Benchmark for Sr2CuFeO3S (P4/nmm)

### Lattice constant c
| source | value | notes |
|---|---|---|
| r2SCAN meta-GGA | 15.61 Å | calculated |
| DFT (PBEsol) | 15.54 Å | calculated |
| expt. | 15.644 Å | 300 K, synchrotron powder X-ray diffraction |

### Lattice constant a
| source | value | notes |
|---|---|---|
| r2SCAN meta-GGA | 3.9 Å | calculated |
| DFT (PBEsol) | 3.844 Å | calculated |
| expt. | 3.902 Å | 300 K, synchrotron powder X-ray diffraction |